First-principles data

Calculations on NbPd (Pmma) with LDA yield a theoretical Eg of 0.0 eV.

With HSE06, we obtain for YPdZnGe₂ (I-4m2) a theoretical Eg of 0.0 eV.

Calculations on BaLa₂ZrO₆ (R3) with HSE06 yield a theoretical Eg of 5.5 eV.

Calculations on AgAlS₂ (P-4m2) (at 1 GPa) with BEEF-vdW yield a theoretical Eg of 1.7 eV. Measurements on AgAlS2 (chalcopyrite, I-42d) at ambient pressure find a band gap of 3.13 eV.

Calculations on ZnTiF₆ (Fm-3m) (-3% biaxial strain in the (001) plane) with HSE06 yield a theoretical Eg of 6.5 eV.

With vdW-DF3-opt2, we obtain for KZnAs (P-6m2) a theoretical Eg of 0.2 eV.

With HSE06, we obtain for Al4SnSb (P4/mmm) a theoretical Eg of 0.0 eV.

With HSE06, we obtain for AgPd5Al4 (P4/mmm) a theoretical Eg of 0.0 eV.

Calculations on lonsdaleite Si (+2% biaxial strain in the (11-20) plane, other dimensions held) with GW (G₀W₀@r²SCAN) yield a theoretical Eg of 1.0 eV. When unstrained Si (4-layer polytype, P63/mmc) is measured, the band gap is 1.2 eV (optical transmission).

Calculations on TaO2F (Imma) with HSE12s yield a theoretical Eg of 4.4 eV. In experiments on TaO2F (perovskite-type with empty A site, Pm-3m), the band gap is 4.1 eV (powder, diffuse reflectance).

Calculations on Sn2WMoS8 (P3m1) with LDA+SOC yield a theoretical Eg of 0.0 eV.

With vdW-DF-C09, we obtain for CsKPdC2 (P3m1) a theoretical Eg of 1.8 eV.

With HSE06, we obtain for La₃Y₃In₃Mg₂Al (Imm2) a theoretical Eg of 0.0 eV.

Calculations on Ca₂MgSe₃ (Immm) with evGW0@r²SCAN yield a theoretical Eg of 4.2 eV.

Calculations on Pb5SSe2Te2 (R3m) with r2SCAN yield a theoretical Eg of 0.8 eV.

With WC, we obtain for InAl₅As₃Bi₃ (P3m1) (on the lattice of InAl5As3Sb3) a theoretical Eg of 0.0 eV.

Calculations on Nb₃VO₁₀ (Pm) with HSE06+D3(BJ) yield a theoretical Eg of 3.2 eV.

With HSE06, we obtain for IrPSe (P2₁3) a theoretical Eg of 2.2 eV.

Calculations on SiGe (P-6m2) (-0.5% biaxial strain in the (0001) plane) with PBE0-1/3 yield a theoretical Eg of 2.0 eV. As measured, Si0.5Ge0.5 (alloy, amorphous) has an optical gap of 1.45 eV (film, hydrogenated a-Si,Ge:H, about 50 at.% Ge, glow discharge, Tauc plot).

With HSE03, we obtain for Hg₂GaAl (C2/m) a theoretical Eg of 0.0 eV.

With HSE06, we obtain for Sr₄CdHgAs₄ (Cm) a theoretical Eg of 0.9 eV.

Calculations on trigonal silver dicyanamide (AgC₂N₃) with LC-ωPBE+SOC yield a theoretical Eg of 9.5 eV.

Calculations on Mo₃WO₁₂ (Cm) (+1.2% biaxial strain in the (001) plane) with LDA+U yield a theoretical Eg of 1.6 eV.

Calculations on Ti₂PdFeZn₂In₂ (P-4m2) with PBEsol yield a theoretical Eg of 0.0 eV.

Calculations on Sr2CaSSe2 (C2/c) with DD-RSH-CAM yield a theoretical Eg of 3.8 eV.

With HSE06+D3, we obtain for Cu₂ZrCl₆ (R-3) a theoretical Eg of 3.1 eV.

Calculations on Be₄TeO₇ (F-43m) with QSGW yield a theoretical Eg of 5.8 eV.

Calculations on Mg₆Cu₂AuBi₃ (Immm) with r2SCAN yield a theoretical Eg of 0.0 eV.

With PBEsol, we obtain for CaAg₂O₄ (I4₁/a) a theoretical Eg of 1.1 eV.

Calculations on BNbO₄ (F-43m) (+1% biaxial strain in the (001) plane) with HSE06 yield a theoretical Eg of 6.0 eV.

With r2SCAN, we obtain for Sn₃GeSe₄ (Pm) (-2.25% uniaxial strain along [010]) a theoretical Eg of 0.7 eV.

With LDA (VWN), we obtain for YSeI (Pmmn) (-1% biaxial strain in the (001) plane) a theoretical Eg of 2.0 eV.